Calculated properties

r2SCAN+U run on FePO4 (space group Cc) finished: calculated Eg^dir = 3.28 eV
HSE06 run on RbK3Ni2C4 (space group P-3m1) finished: calculated Eg^dir = 1.06 eV
HSE06 run on Pt2ThO6 (space group P21/m) finished: calculated Eg^dir = 2.94 eV
HSE06 run on CsCd4As3 (space group P4/mmm) finished: calculated Eg^dir = 0.84 eV
HSE06 run on LuAl3Se6 (space group C2/m) finished: calculated Eg^dir = 1.77 eV
HSE06 run on Cs2BiGaBr6 (space group Fm-3m) finished: calculated Eg^dir = 1.06 eV
HSE06 run on TiCl2 (space group P-3m1) finished: calculated Eg^dir = 2.90 eV, ρ_calc = 2.48 g/cc; vs observed: TiCl2 (C6, P-3m1): density 3.13 g/cm³
HSE06 run on SrCaS2 (space group P4/mmm) finished: calculated Eg^dir = 3.44 eV, ρ_calc = 3.13 g/cc, ΔE vs. competing phases = 30 meV per atom
HSE06 run on Cs2GeRnF6 (space group I4/mmm) finished: calculated Eg^dir = 7.04 eV
HSE06 run on RhPSe (space group P213) finished: calculated Eg^dir = 2.13 eV
r2SCAN+U run on Fe5Ti3O12 (space group P1) finished: calculated Eg^dir = 1.09 eV
r2SCAN run on Ca(O2)2 (space group C2) finished: calculated Eg^dir = 1.21 eV
HSE06 run on Ca3Th3Sb2Se6 (space group R3) finished: calculated Eg^dir = 0.88 eV
HSE06 run on Li4GeO4 (space group P-1) finished: calculated Eg^dir = 6.00 eV
r2SCAN run on La4O4(SO4)S (space group C2) finished: calculated Eg^dir = 3.46 eV
r2SCAN run on Y3Bi4O8Cl5 (space group P4mm) finished: calculated Eg^dir = 2.03 eV
HSE06 run on CsRbCuSb (space group Ama2) finished: calculated Eg^dir = 1.89 eV
HSEsol run on Cs2AlH3 (space group P-3m1) finished: calculated Eg^dir = 0.93 eV, ρ_calc = 3.16 g/cc, ΔE vs. competing phases = 43 meV per atom
HSE06 run on Sr2YTaO6 (space group R-3) finished: calculated Eg^dir = 5.53 eV; vs observed: Sr2YTaO6 (P21/c): optical gap 4.7 eV (at room temperature, from the onset of optical absorption)
r2SCANh run on BeScAlS4 (space group Pnma) finished: calculated Eg^dir = 2.60 eV, ρ_calc = 2.74 g/cc, ΔE vs. competing phases = 29 meV per atom
HSE06 run on BiSCl (space group P63mc) finished: calculated Eg^dir = 2.38 eV; vs observed: BiSCl (SbSI type, Pnma): band gap 1.89 eV
PBE run on TiSnO3 (space group R-3) finished: calculated Eg^dir = 2.14 eV
HSE06 run on K2CSe3 (space group C2/c) finished: calculated Eg^dir = 2.19 eV
r2SCAN+D3 run on Ca(OH)Br (space group P63mc) finished: calculated Eg^dir = 5.29 eV
HSE06 run on CsSrBi (space group P63/mmc) finished: calculated Eg^dir = 0.76 eV
HSE06 run on Cs2GaF5 (space group P4/mmm) finished: calculated Eg^dir = 7.76 eV, ρ_calc = 4.03 g/cc, ΔE vs. competing phases = -10 meV per atom
HSE06 run on RbCdSb (space group P4/nmm) finished: calculated Eg^dir = 0.18 eV
r2SCAN run on SrLuGaO4 (space group Pnma) finished: calculated Eg^dir = 3.70 eV
r2SCAN run on BaSiB2O6 (space group P21/c) finished: calculated Eg^dir = 5.96 eV
r2SCANh run on MoSb2O6 (space group Fmm2) finished: calculated Eg^dir = 3.24 eV, bandgap calculated with spin–orbit coupling (SOC) = 3.10 eV, ρ_calc = 5.56 g/cc, ΔE vs. competing phases = 8 meV per atom
r2SCANh run on PbF2 (space group P63mc) finished: calculated Eg^dir = 5.73 eV, ρ_calc = 8.11 g/cc, ΔE vs. competing phases = 50 meV per atom; vs observed: PbF2 (cubic, Fm-3m): band gap 5.0 eV; PbF2 (phase not stated): density 8.2 g/cm³
HSEsol run on ZrS3 (space group P21/m) finished: calculated Eg^dir = 1.94 eV, ρ_calc = 3.74 g/cc, ΔE vs. competing phases = -110 meV per atom; vs observed: smallest direct gap 2.57 eV (ZrSe3 type, single crystal, E perpendicular to b, optical absorption), density 3.66 g/cm³ (monoclinic, 298 K)